{"formula": "HgCd2SSe2", "sg": "Cm", "xc": "PET-OMat-S+D3(BJ) (machine-learned potential)", "formation energy [eV per atom]": -0.45}
{"formula": "PdIn", "sg": "Pm-3m", "measured": "formation enthalpy = -122.8 kJ/mol, or -0.6364 eV/atom (powder, 320 K, liquid-tin solution calorimetry)", "xc": "GGA-PBEsol", "formation energy [eV per atom]": -0.53}